At the GGA-PBEsol level, ordered In0.4Al0.6N (R3m) (ε_biax = +1% in the (0001) plane) shows a mean electron effective mass of 0.16 m_e. At the GGA-PBEsol level, lanthanum scandate (LaScO3) (P3m1) shows a lattice constant a of 3.679 Å, a lattice constant c of 5.780 Å, a density of 5.681 g/cm³, a mean distance to the nearest neighbour of 2.180 Å, a shortest distance from La to its first shell of neighbours of 2.333 Å and a longest distance from La to its first shell of neighbours of 2.733 Å. In the lab, LaScO3 (perovskite, Pnma) shows a density of 5.786 g/cm³ (from unit-cell volume). According to LDA, manganese phosphorus trisulfide (MnPS3) (C2/m) (ε_biax = -1.5% in the (001) plane) has a net magnetic moment of 0.0 μB/atom. At the SevenNet-l3i5 (machine-learned potential) level, ZnSe (P63/mmc) shows a formation energy of -0.4 eV/atom. Experimentally, ZnSe (F-43m) has a formation enthalpy of -163 kJ/mol, or -0.8447 eV/atom (298 K). At the GGA-PBEsol level, tantalum tetratelluride (TaTe4) (P4/mcc) shows a lattice constant a of 6.488 Å, a lattice constant c of 6.772 Å, a density of 8.053 g/cm³, a mean distance to the nearest neighbour of 2.861 Å, a shortest distance from Te to its first shell of neighbours of 2.861 Å and a longest distance from Te to its first shell of neighbours of 3.262 Å. Experimentally, it has a = 6.51, c = 6.81 Å (powder X-ray diffraction). According to WC, ordered In0.5Ga0.5Bi (P4/mmm) (ε_biax = +3% in the (001) plane) has a density of states within about 0.2 eV of the Fermi level of 0.552 states/eV per atom and a mean Fermi velocity of 9.074 10⁵ m/s. According to LDA, copper indium oxide (CuInO2) (R3m) has a formation energy of -1.1 eV/atom. According to PET-OMat-S (machine-learned potential), AgCu2Pt (R-3m) has a formation energy of 0.0 eV/atom. At the r²SCAN level, Cl6K3Sb (Fm-3m) shows a volume of 34 Å³/atom. According to GGA-PBE, B3 aluminum arsenide (+1.2% uniaxial deformation along [001]) has a theoretical band gap of 1.5 eV. When unstrained AlAs (zincblende, F-43m) is measured, the band gap is 2.15 eV (298 K). According to PW91, ordered GeS0.5Se0.5 (P2_1/m) (ε_biax = +1.2% in the (001) plane) has a mean electron effective mass of 0.26 m_e. At the GGA-PBEsol level, a nanosheet of Sb2SeTe2 (remark: doubtful) shows an electron affinity of 4.7 eV. At the LDA level, PdPtSi2 (Pmn2_1) shows a density of states within about 0.4 eV of the Fermi level of 0.252 states/eV per atom and an energy relative to the P21/m order of 2.923 meV/atom. At the GGA-PBEsol level, a nanosheet of tin monosulfide (SnS) (in-plane ε_xx = ε_yy = +1.5%) shows a mean distance to the nearest neighbour of 2.555 Å, a height between the outermost atoms of 2.783 Å, a shortest distance from S to its first shell of neighbours of 2.555 Å and a longest distance from S to its first shell of neighbours of 3.100 Å. According to HSEsol, SnSi4C5 (I-4m2) has a theoretical smallest direct gap of 2.015 eV. At the GGA-PBEsol level, AuNi5Sn2 (Amm2) shows a density of 11.26 g/cm³, a mean distance to the nearest neighbour of 2.569 Å, a lattice constant a of 4.307 Å, a lattice constant b of 5.475 Å, a lattice constant c of 9.103 Å and a mean distance from the Ni site to its 12 nearest neighbours of 2.663 Å. According to GFN1-xTB (tight binding), AlB5N4P2 (Cm) has a volume of 12 Å³/atom. According to PET-OMat-S (machine-learned potential), NSTa2 (Amm2) has a formation energy of -0.6 eV/atom. According to GGA-PBE, gallium niobate (GaNbO4) (P2_1/c) has a hole mass (harmonic mean over directions) of 1.544 m_e. At the GW (G0W0@PBEsol) level, zinc-blende copper(I) iodide (ε_biax = -2.25% in the (111) plane) shows a theoretical smallest direct gap of 2.171 eV. In the lab, unstrained CuI (zincblende, F-43m) shows a band gap of 3.12 eV (4 K, exciton absorption series). At the GGA-PBEsol level, Rh5B4 (P63/mmc) shows a theoretical band gap of 0.0 eV. At the PBE+D3(BJ) level, ordered MoSe1.5Te0.5 (P-3m1) shows a volume of 21 Å³/atom. At the GGA-PBEsol level, cubic perovskite CsCdF3 (Pm-3m) shows a theoretical band gap of 3.2 eV. At the GGA-PBEsol level, ordered In0.5Al0.5N (I-42d) (remark: doubtful: it includes the strain energy of another functional's geometry) shows an energy relative to the R3m structure of -92.71 meV/atom. According to SevenNet-0 (machine-learned potential), AgGa2Hf (P4/mmm) (+3% biaxial (001) strain at constant perpendicular cell length) has an energy relative to the unstrained cell of 18.49 meV/atom and a mean in-plane stress, positive in tension of 5.232 GPa. According to GGA-PBE, chalcopyrite cadmium germanium phosphide has a hole mass (harmonic mean over directions) of 0.158 m_e. At the PET-OMat-S (machine-learned potential) level, ordered TiSi0.75Ge0.25 (P2/m) (remark: without LO-TO splitting) shows a highest zone-center phonon frequency of 373 cm-1. According to PET-OMat-S (machine-learned potential), NbTaW2 (Cmm2) (remark: without LO-TO splitting) has a highest zone-center phonon frequency of 202 cm-1. At the r²SCAN level, SrPbGe2O6 (P4/mmm) shows a theoretical smallest direct gap of 0.716 eV. At the BLYP level, hcp copper shows a volume of 12 Å³/atom. Measurements on Cu (Fm-3m) find a volume of 11.81 Å³/atom (diffraction). At the GGA-PBE level, K2WCl6 (Fm-3m) (-1% biaxial strain in the (001) plane) shows a density of states within about 0.2 eV of the Fermi level of 1.226 states/eV per atom, an energy relative to the unstrained cell of 0.416 meV/atom and a mean in-plane stress, positive in tension of -0.197 GPa. According to GGA-PBE, AsCdGeN (P3m1) (under an applied pressure of 2 GPa) has a volume of 20 Å³/atom.